Au5Ir2Ba12 [C2/m] by r2SCAN meta-GGA => Vzz at the Ir nucleus 5.78 ×10²¹ V/m², Ir-site field-gradient asymmetry parameter 0.84, absolute value of the nuclear quadrupole coupling constant of iridium 114 MHz, highest nuclear quadrupole resonance frequency of iridium 63.4 MHz
InGa3N4 [Cm], interstitial N by r2SCAN with HSE06 band edges => no. of unpaired electrons for defect charge +3 0.00
layered perovskite distrontium iridium tetroxide by r2SCAN meta-GGA => Vzz at the Ir nucleus 6.21 ×10²¹ V/m², Ir-site field-gradient asymmetry parameter 0.00
Fe2LiBr8 [P-1] by r2SCAN+U+rVV10 => conduction-band effective mass 45.00 mₑ
ordered W0.75Mo0.25Te1.5Se0.5 [P3m1], valence-band holes by HSE06 + spin-orbit coupling => peak τ-scaled power factor σS²/τ at 300 K 3.7 ×10¹⁰ W/(m K² s), peak τ-scaled power factor σS²/τ at 600 K 6.4 ×10¹⁰ W/(m K² s), peak τ-scaled power factor σS²/τ at 900 K 9.9 ×10¹⁰ W/(m K² s)
OsTl3Cs2O6 [C2/m], recoil-free γ-ray resonance absorption by osmium-189 by r2SCAN meta-GGA => quadrupole coupling eQV_zz at the Os site 11.06 mm/s, Vzz at the Os nucleus 15.5 ×10²¹ V/m², Os-site field-gradient asymmetry parameter 0.79
Sn3CoFe2 [Cmmm] by r2SCAN + spin-orbit coupling => orbital moment μL of Fe for b-axis magnetisation 0.070 Bohr magnetons
W3ZrFr2O12 [C2], Nb atom occupying a Zr lattice site, in the growth that favours it most by r2SCAN with HSE06 band edges (remark: further charges may be stable) => energy of defect formation with the Fermi level at the gap centre -1.71 eV
Pt3Pd12Rh [P4/mmm] by r2SCAN + spin-orbit coupling => magnetocrystalline anisotropy constant 0.90 MJ/m³, magnetic anisotropy energy (MAE) 1.3 meV per magnetic atom, magnetic anisotropy field HK 7.0 T, κ (magnetic hardness) 3.30, theoretical limit of the magnetic energy product (BH)_max 21 kJ/m³
Au2AgPtSc4 [R-3m], recoil-free γ-ray resonance absorption by gold-197 by r2SCAN meta-GGA => quadrupole splitting (QS) at the Au site 0.28 mm/s, Vzz at the Au nucleus 2.61 ×10²¹ V/m², Au-site field-gradient asymmetry parameter 0.00
Al2GaIrSc3Ge2 [Amm2], recoil-free γ-ray resonance absorption by iridium-193 by r2SCAN meta-GGA => quadrupole splitting (QS) at the Ir site -0.73 mm/s, Vzz at the Ir nucleus -4.38 ×10²¹ V/m², Ir-site field-gradient asymmetry parameter 0.68
hexagonal trilithium phosphide [P63/mmc], Cu interstitial, in the growth that favours it most by r2SCAN with HSE06 band edges => energy of defect formation with the Fermi level at the gap centre 0.48 eV
W2MgO6 [Pmn21] by r2SCAN+U => rms vibrational amplitude of magnesium along a single axis at T = 0 K 0.053 Å, rms vibrational amplitude of tungsten along a single axis at T = 0 K 0.026 Å, rms vibrational amplitude of oxygen along a single axis at T = 0 K 0.055 Å
CoVNb [Imma] by r2SCAN meta-GGA => ΘCW 10 K
indium(II) sulfide (InS) [P63/mmc], valence-band holes by HSE06 + spin-orbit coupling => Seebeck coefficient at 300 K and a carrier concentration of 1e+21 cm⁻³ 32 μV K⁻¹
NiPdPtGa [F-43m] by r2SCAN meta-GGA => ΘCW 21 K
Ir2CaK3O9 [P63/mmc] by r2SCAN meta-GGA => calculated energy gap including spin-orbit interaction 0.09 eV
Al3Fe2Sr [Cmcm] by r2SCAN + spin-orbit coupling => magnetocrystalline anisotropy constant 0.072 MJ/m³, magnetic anisotropy energy (MAE) 0.025 meV per magnetic atom
SnZnAsP [I212121], Mn atom occupying a Sn lattice site, in the growth that favours it most by r2SCAN with HSE06 band edges (remark: further charges may be stable) => ΔEf(q = 0) with the Fermi energy at the VBM 1.52 eV
ZnFe3V2 [P4/mmm] by r2SCAN meta-GGA => antiferromagnetic-to-paramagnetic transition temperature 1100 K, maximum spin wave speed c_max 25 km s⁻¹, spin-wave velocity along the slowest direction 16 km s⁻¹
Bi7Nb3O18 [P1], W on Nb's site, site 1a at 0.83 0.64 0.79, in the growth that favours it most by r2SCAN with HSE06 band edges (remark: further charges may be stable) => energy of defect formation with the Fermi level at the gap centre -0.24 eV
germanium(110) (Fd-3m) covered by potassium bismuth sulfide (10-14) (R-3m) by r2SCAN+rVV10 with HSE06 band edges (remark: this method missed its lab check) => Ec(KBiS2) - Ec(Ge) -0.35 eV
Ruddlesden–Popper In2La2BaO7, La on the Ba site, in the growth that favours it most by r2SCAN with HSE06 band edges => energy of defect formation with the Fermi level at the gap centre 0.14 eV
Mn2YSe4 [Cmcm] by r2SCAN + spin-orbit coupling => magnetocrystalline anisotropy constant 0.11 MJ/m³, magnetic anisotropy energy (MAE) 0.055 meV per magnetic atom, magnetic anisotropy field HK 0.42 T, κ (magnetic hardness) 0.56, theoretical limit of the magnetic energy product (BH)_max 92 kJ/m³
IrRh2ScB [P4/mmm] by r2SCAN meta-GGA => Vzz at the Rh nucleus -2.49 ×10²¹ V/m²
3R-copper(I) ferrite by HSEsol => volume per atom 11.1 Å^3/atom; vs lab value: volume 11.41 Å³/atom (diffraction)
Co9NbTi2 [R-3m] by r2SCAN + spin-orbit coupling => Ti orbital moment for magnetization along the c axis -0.027 Bohr magnetons, mL(Ti) with spins along the a direction -0.032 Bohr magnetons
I4/mmm Bi2O2Se(112) on P4/nbm BaAl2Te4(100) by r2SCAN+rVV10 with HSE06 band edges (remark: this method missed its lab check) => Ec(Bi2O2Se) - Ec(BaAl2Te4) -1.06 eV
AgBaSF [P4/nmm], K atom occupying a Ba lattice site, in the growth that favours it most by r2SCAN with HSE06 band edges => energy of defect formation with the Fermi level at the gap centre -0.16 eV
PdCo2Ta2 [P4/mbm] by r2SCAN + spin-orbit coupling => Co orbital moment for magnetization along the c axis 0.034 Bohr magnetons
PdLaAs [P63/mmc], valence-band holes by r2SCAN + spin-orbit coupling (remark: The undoped crystal's own electrons and holes change the coefficient by 10 μV/K or more up to 10²⁰ per cm³ at 300 K, up to 10²⁰ at 600 K and up to 10²⁰ at 900 K, and the second set's often at heavier doping and lower temperature too. Those values, of which some even have their sign reversed, hang on the overlap, and on giving electrons and holes the same relaxation time. r2SCAN can close a real gap. HSE06 gives these bands no gap) => Seebeck coefficient at 900 K and a carrier concentration of 1e+19 cm⁻³ 8 μV K⁻¹
VCo7 [P-6m2] by r2SCAN meta-GGA => C12 176 GPa, C44 95.0 GPa